Calculated properties

Compound & Symmetry & System & Method & Remark & Result & expt. \\
\hline
dititanium carbide & Cmcm & - & SCAN & doubtful: it includes the strain energy of another functional's geometry & formation enthalpy -0.71 eV atom⁻¹ & - \\
ordered LiBa$_{0.5}$Sr$_{0.5}$Sb & P-3m1 & - & PET-OMAD-S+D3(BJ) (machine-learned potential) & - & incompressibility 34 GPa & - \\
CsKS & P4$_2$/mmc & same cell size and shape as CsRbS & hybrid DFT (HSE06) & - & mean nearest-neighbour (NN) spacing 3.463 Å; average K-site bond length (4 nearest neighbors) 3.463 Å & - \\
Sc$_2$PBi & P6$_3$/mmc & under 2 GPa & DFT (r2SCAN) & - & atomic volume 22.1 Å3/atom & - \\
Ag2CaSrCl6 & R3 & - & hybrid DFT (HSE06) & - & theoretical smallest valence-to-conduction band gap at the same k-point 4.090 eV & - \\
Pt$_3$Al & Pm-3m & under biaxial strain of +1.6% in the (110) plane & r2SCAN-L & - & DOS near E$_F$ (about ±0.2 eV) 0.737 states/eV per atom; average band velocity magnitude at E$_F$ 3.776 10⁵ m/s; E$_{strained}$ − E$_{unstrained}$ 8.981 meV per atom; mean biaxial stress (tension positive) 5.690 GPa & - \\
PtAl$_7$ & Fm-3m & - & r2SCAN+SOC & doubtful & DOS near E$_F$ (about ±0.2 eV) 0.410 states/eV per atom & - \\
CaMgAsI & R-3m & - & PET-OMat-S+D3(BJ) (machine-learned potential) & - & elastic stiffness constant C$_{44}$ 9.25 GPa; Poisson's ratio (Voigt–Reuss–Hill average) 0.270 & - \\
wurtzite zinc monoselenide & - & ε = +1% along [11-20], all other strain components zero & hybrid DFT (HSE06) & - & theoretical band gap 2.41 eV & unstrained ZnSe (P63mc): band gap = 2.87 eV (single crystal, 15 K, optical transmission) \\
Tl$_2$AgRhH$_6$ & P-3m1 & - & DFT (r2SCAN) & - & m$_e$* 0.49 m_0 & - \\
CuAlSeTe & I2$_1$2$_1$2$_1$ & - & DFT (r2SCAN) & - & calculated density 5.044 g/cm3; mean nearest-neighbour (NN) spacing 2.474 Å; a 5.830 Å; b lattice parameter 5.835 Å; c lattice constant 11.50 Å; average distance from Se to its 4 nearest neighbors 2.449 Å & - \\
ordered Ba$_{0.5}$Ca$_{0.5}$AuSb & P-3m1 & - & hybrid DFT (HSE06) & - & atomic volume 28.2 Å3/atom & - \\
Pb2MgCrO6 & I4/m & - & DFT (PBEsol) & without LO-TO splitting & highest optical phonon frequency at Γ 723 cm^-1 & - \\
AgMg$_2$GaO$_4$ & I-42m & +3.38% shear, axes [001] and [100] & DFT (r2SCAN) & - & wavenumber of the lowest-lying optical phonon at the Brillouin zone centre (negative if imaginary) 88.85 cm^-1 & - \\
InN & F-43m & -1.6% biaxial strain in the (001) plane & DFT (PBEsol) & - & E$_{strained}$ − E$_{unstrained}$ 3.593 meV per atom; mean biaxial stress (tension positive) -2.243 GPa & - \\
BaCaAg4Si4 & Cmmm & - & rMS-RPBEl & - & DOS near E$_F$ (about ±0.2 eV) 0.305 states/eV per atom & - \\